Calculated properties

orthorhombic MnCoSi, under uniaxial strain of +1% in the [010] direction
functional: MACE-MPA-0 (machine-learned potential)
volume per atom: 12.0 Å³ per atom
experimental value: unstrained MnCoSi (Pnma): volume 12.34 Å³/atom (diffraction)

SbO2IF8 [P21/c, monoclinic], at a pressure of 8 GPa
functional: LDA
volume per atom: 10.6 Å³ per atom
experimental value: SbO2IF8 (P21/c) at ambient pressure: volume 14.60 Å³/atom (diffraction)

MoCr2AlC2 [P63/mmc, hexagonal]
functional: r²SCAN
volume per atom: 11.5 Å³ per atom

TaCo5 [P-62m, hexagonal]
functional: GGA-PBEsol
volume per atom: 11.2 Å³ per atom

Ga6AlN3As4 [R3m]
functional: r²SCAN
volume per atom: 17.6 Å³ per atom

Rb3NbO4 [I-42m, tetragonal]
functional: HSE
volume per atom: 24.6 Å³ per atom

ScPd2Ga4 [R-3m, rhombohedral]
functional: HSE12s
volume per atom: 16.8 Å³ per atom

Sr2CoB2O6 [C2/m, monoclinic]
functional: PET-OMat-S (machine-learned potential)
volume per atom: 11.8 Å³ per atom

Mn4Ga2GeC [P-3m1]
functional: GGA-PBEsol
volume per atom: 12.1 Å³ per atom

TiVRh [P2/c, monoclinic]
functional: r²SCAN
volume per atom: 14.4 Å³ per atom

La2Pt2Pd2P3 [I-4m2]
functional: HSE
volume per atom: 18.7 Å³ per atom

Ca5Ir3S12 [P-62m], +1.6% uniaxial strain along [1-100]
functional: HSE
volume per atom: 20.2 Å³ per atom

CuInSbTe4 [Imma, orthorhombic]
functional: HSE
volume per atom: 30.5 Å³ per atom

Pt2Cu3Au3 [P2/m, monoclinic], P2/m-type order, 67% pairs of dissimilar atoms
functional: EAM (force field)
volume per atom: 14.4 Å³ per atom

NaLiCrO4 [I-4, tetragonal]
functional: GGA-PBEsol
volume per atom: 14.9 Å³ per atom

UIrGa5 [P4/mmm, tetragonal]
functional: MACE-MPA-0 (machine-learned potential)
volume per atom: 18.5 Å³ per atom
experimental value: volume 17.96 Å³/atom (diffraction)

Mg3HfTi2Pt6 [Cmmm]
functional: GGA-PBEsol
volume per atom: 15.7 Å³ per atom

Co2Si [P-62m, hexagonal]
functional: r²SCAN
volume per atom: 10.7 Å³ per atom
experimental value: Co2Si (Pnma): volume 10.89 Å³/atom (diffraction)

Cu [Im-3m]
functional: GGA-PBEsol
volume per atom: 11.3 Å³ per atom
experimental value: Cu (Fm-3m): volume 11.81 Å³/atom (diffraction)

Rh7Al [Fm-3m, cubic]
functional: BEEF-vdW
volume per atom: 14.2 Å³ per atom

Ga2InAs2Sb [P3m1]
functional: LDA
volume per atom: 25.7 Å³ per atom

Ba2Rh2Zn [R-3m], +1.6% biaxial strain in the (10-10) plane
functional: GGA-PBEsol
volume per atom: 32.9 Å³ per atom

ordered Sn0.5Ge0.5S0.5Se1.5 [P3m1, trigonal]
functional: SevenNet-0+D3(BJ) (machine-learned potential)
volume per atom: 23.8 Å³ per atom

C14H12O8S4 [P-1, triclinic], under uniaxial strain of -0.5% in the [001] direction
functional: rVV10
remark: doubtful: the cell isn't fully relaxed
volume per atom: 11.0 Å³ per atom
experimental value: unstrained C14H12O8S4 (P-1): volume 11.43 Å³/atom (100 K, diffraction)